calcium metastannate (CaSnO₃) [Pm3̄m, #221] (on the lattice of SrSnO3) was studied in PBE, where its bulk modulus equals 126 GPa. When unstrained CaSnO3 (Pnma) is measured, the bulk modulus is 163 GPa.
chalcopyrite beryllium silicon nitride was studied in PBEsol (remark: doubtful: it includes the strain energy of another functional's geometry), where its ΔE relative to P6̄m2 equals -1112 meV/atom.
Within r2SCAN, Ag₂PdBr₄ [P4/mmm, #123] is found to have a calculated energy gap of 0.43 eV.
Within r2SCAN, CdAl [R3̄m, #166] is found to have an atomic volume of 19.4 Å³/atom.
A free-standing 2D crystal of TaReS₄ was studied in PBE, where its valence band maximum below the vacuum level equals 5.63 eV.
A sheet of GeSSe was studied in PBE (remark: doubtful), where its CBM depth below vacuum equals 5.90 eV.
Within HSE06, NaSe₂NbO₇ [Cmcm, #63] is found to have a calculated energy gap of 3.61 eV.
Within PBEsol+U, La₂NiVO₆ [P4/mmm, #123] is found to have a DOS near EF (about ±0.2 eV) of 0.232 states/eV per atom, a spin polarization near the Fermi level of 100 % and a maximum spin magnetic moment on a single atom of 1.632 Bohr magnetons.
TaTiSi₂ [R3̄m, #166] (-1% biaxial strain in the (0001) plane) was studied in PBEsol, where its calculated energy gap equals 0.00 eV.
Within PBE, sodium metagermanate (Na₂GeO₃) [Cmc2₁, #36] (+1.5% biaxial strain in the (001) plane) is found to have an atomic volume of 14.8 Å³/atom. In the lab, unstrained Na2GeO3 (Cmc21) shows a volume of 13.78 Å³/atom (diffraction).
Within SevenNet-0+D3(BJ) (machine-learned potential), ordered Ga₀.₈Al₀.₂P [R3m, #160] is found to have a bulk modulus of 80 GPa.
WC-type tungsten mononitride was studied in PBE, where its product of resistivity and electron mean free path in the ab plane equals 5.421 10⁻¹⁶ Ω m² and its (ρλ)_c equals 4.992 10⁻¹⁶ Ω m².
ScAlSiO [R3̄m, #166] was studied in r2SCAN, where its DOS near EF (about ±0.2 eV) equals 0.109 states/eV per atom.
Within PBE+D3(BJ), CdI2-type stannic selenide (+1.5% biaxial strain in the (0001) plane) is found to have an atomic volume of 25.9 Å³/atom. Measurements on unstrained SnSe2 (P-3m1) find a volume of 25.73 Å³/atom (diffraction).
Within CHGNet 0.3.0 (machine-learned potential), a free-standing 2D crystal of zirconium chloronitride (ZrNCl) (-1.2% biaxial strain in its plane) is found to have a frequency of the lowest Γ-point optical mode (negative values denote imaginary frequencies) of 44.25 1/cm.
MgGeSn₄O₆ [P4mm, #99] was studied in r2SCAN+rVV10, where its hole conductivity effective mass (directional harmonic mean) equals 1.667 m_0.
ScCu₂InO₄ [P3̄m1, #164] was studied in PBEsol, where its calculated energy gap equals 0.56 eV.
LuOs2Si2 [I4/mmm] (+3% biaxial strain in the (100) plane, other dimensions held) was studied in PBEsol, where its DOS near EF (about ±0.2 eV) equals 0.622 states/eV per atom, its E(ε) − E(0) equals 36.44 meV/atom and its direction-averaged in-plane stress σip (positive for tension) equals 11.25 GPa.
A free-standing 2D crystal of GeSb₂Se₂Te₂ was studied in HSE06 (remark: doubtful: the step to a band edge, which was taken from another method's bands, may not hold here), where its valence band maximum below the vacuum level equals 4.98 eV.
Within PBE+D3(BJ), Ta2Mo2O11 [R-3m] (+2.25% uniaxial strain along [11-20], other dimensions held) is found to have an electron band mass of 0.72 m_0.
Within PBEsol, NbAl₅ [P6₃22, #182] (+1.6% uniaxial strain along [0001]) (remark: doubtful: the average over energy may be far from the value at the Fermi level itself, and can even change the other way) is found to have a DOS near EF (about ±0.4 eV) of 0.508 states/eV per atom.
Within PBE, TaNbTe8 [P422] (remark: without LO-TO splitting) is found to have a highest phonon wavenumber at q = 0 (without LO–TO splitting) of 212 1/cm.
Within HSE06@PBE, BeZnSeTe [P3m1] is found to have a calculated energy gap of 2.09 eV.
Sr₃Ge₂As₄ [P2₁/c, #14] (-2% biaxial strain in the (001) plane) was studied in PBEsol, where its atomic volume equals 26.2 Å³/atom. In the lab, unstrained Sr3Ge2As4 (P21/c) shows a volume of 27.21 Å³/atom (diffraction).
Within WC, VSnS₂Se₂ [P3̄m1, #164] (on the lattice of VPtS2Se2) is found to have a DOS near EF (about ±0.2 eV) of 0.515 states/eV per atom, a spin polarization near the Fermi level of 73.46 % and a maximum spin magnetic moment on a single atom of 1.444 Bohr magnetons.
LuCuAsI [P3m1, #156] was studied in PET-OMat-S+D3(BJ) (machine-learned potential), where its frequency of the lowest Γ-point optical mode (negative values denote imaginary frequencies) equals 23.83 1/cm.
Within MACE-MPA-0 (machine-learned potential), Zr₄C₃N [R3̄m, #166] (-1.6% biaxial strain in the (10-10) plane) is found to have an atomic volume of 12.7 Å³/atom.
Hf6ZrN7 [C2/m] (+2.4% biaxial strain in the (001) plane) was studied in r2SCAN, where its d_max from Hf to its first coordination shell equals 2.316 Å and its strain component in the direction normal to (001) equals -1.544 %.
NbCoCu [Imma, #74] was studied in PBEsol, where its magnetic moment per atom equals 0.09 μB per atom.
Within PBE, La₃Ni₄Sn₄ [Immm, #71] is found to have an atomic volume of 22.9 Å³/atom.
InAu3S2 [Pmma] was studied in PBEsol, where its atomic volume equals 26.5 Å³/atom.
CoNi₂Cu₃Sn₂ [Pm, #6] (+3% uniaxial strain along [100]) was studied in r2SCAN, where its atomic volume equals 13.2 Å³/atom.